Computed values

crystal  symmetry  system  theory  remark  result  experiment
sodium telluride NaTe  P2<sub>1</sub>/c  -  r²SCAN+rVV10  -  computed VBM–CBM gap 1.09 eV  -
NaLiZn2N2  P-4m2  -  r2SCAN  -  average volume per atom 10.9 Å3/atom  -
BiSr<sub>4</sub>NTe  I4mm  -  r²SCAN+rVV10  -  average volume per atom 31.4 Å3/atom  -
sodium iron fluoride NaFeF<sub>3</sub>  Cmcm  -  r2SCAN  -  E<sub>form</sub> -2.61 eV per atom  -
strontium rhodium hydride Sr<sub>2</sub>RhH<sub>5</sub>  P4/nmm  -  r2SCAN  -  E<sub>form</sub> -0.67 eV per atom  -
terbium manganese iodide Tb<sub>7</sub>MnI<sub>12</sub>  R-3  -  r²SCAN+rVV10  4f moments left out; the magnetic order is undecided  largest atom-resolved magnetic moment 3.01 Bohr magnetons; net magnetization 0.03 T; energy of the lowest non-ferromagnetic order relative to the ferromagnetic state -7 meV per magnetic atom  -
titanium silicide Ti<sub>5</sub>Si<sub>3</sub>  I4/mcm  -  r2SCAN  -  total magnetic moment per atom 0.00 μB per atom  -
V3O7  P21/m  -  r²SCAN+U  -  computed direct band gap 0.44 eV  -
cobalt chloride CoCl<sub>2</sub>  Fm-3m  -  HSE06  -  computed direct band gap 3.55 eV  CoCl2 (R-3m): optical gap 3.35 eV (single crystal, charge-transfer absorption edge)
cerium molybdenum carbide CeMoC<sub>2</sub>  Pnma  -  PBE  -  ρ<sub>calc</sub> 7.98 g/cm³; energy relative to competing phases 5 meV atom⁻¹; cohesion energy 6.86 eV per atom; N(E<sub>F</sub>) 0.45 per eV per atom  -
titanium manganese platinum antimonide Ti<sub>2</sub>Mn<sub>3</sub>Pt<sub>5</sub>Sb<sub>5</sub>  Imm2  -  r2SCAN  -  computed VBM–CBM gap 0.00 eV  -
scandium tantalum beryllium boride ScTaBe<sub>2</sub>B<sub>2</sub>  P-6m2  -  r2SCAN  -  elastic shear modulus 167.2 GPa; Young modulus 382 GPa  -
cesium beryllium fluoride CsBeF<sub>3</sub>  Pnma  -  HSE06  -  computed direct band gap 8.73 eV; ρ<sub>calc</sub> 3.45 g/cm³; energy relative to competing phases -11 meV atom⁻¹  -
NpCm2O5  R-3m  -  r2SCAN  -  largest atom-resolved magnetic moment 6.32 Bohr magnetons; net magnetization 0.00 T; energy of the lowest non-ferromagnetic order relative to the ferromagnetic state -16 meV per magnetic atom  -
ScMn<sub>6</sub>GaSn<sub>5</sub> intermetallic  P-6m2  -  r2SCAN  -  ρ<sub>calc</sub> 7.28 g/cm³; energy relative to competing phases 8 meV atom⁻¹; cohesion energy 3.45 eV per atom; N(E<sub>F</sub>) 0.61 per eV per atom  -
NaLiBe2F6  C2/c  -  PBE  -  average volume per atom 10.6 Å3/atom  -
manganese fluoride MnF<sub>3</sub>  P6<sub>3</sub>22  metal: Li  r2SCAN  -  reduction potential vs. Li 3.88 V; gravimetric lithium storage capacity in the initial reduction step 80 mAh/g  -
GdB<sub>2</sub>C  Cmmm  -  r2SCAN  -  largest atom-resolved magnetic moment 6.96 Bohr magnetons; net magnetization 0.00 T; Fermi-level spin polarization magnitude 0.0 %; energy of the lowest non-ferromagnetic order relative to the ferromagnetic state -1 meV per magnetic atom  -
strontium bromide Sr<sub>2</sub>Br<sub>3</sub>  R3  -  HSEsol  -  E<sub>form</sub> -2.03 eV per atom  -
In<sub>2</sub>Cs<sub>2</sub>IBr<sub>5</sub>  I4  -  HSE06  -  computed direct band gap 1.96 eV  -
Be5GeO4N2  P-4m2  -  r2SCAN  -  computed direct band gap 5.34 eV  -
iron boride Fe<sub>5</sub>B  Cmcm  -  r2SCAN  -  largest atom-resolved magnetic moment 2.74 Bohr magnetons; net magnetization 2.28 T; Fermi-level spin polarization magnitude 31 %; energy of the lowest non-ferromagnetic order relative to the ferromagnetic state 143 meV per magnetic atom  -
RaGa2Cl8  I-4  -  optB86b-vdW  -  computed VBM–CBM gap 4.05 eV  -
CsAgF2  P4/mmm  -  r2SCAN  -  computed VBM–CBM gap 2.79 eV  -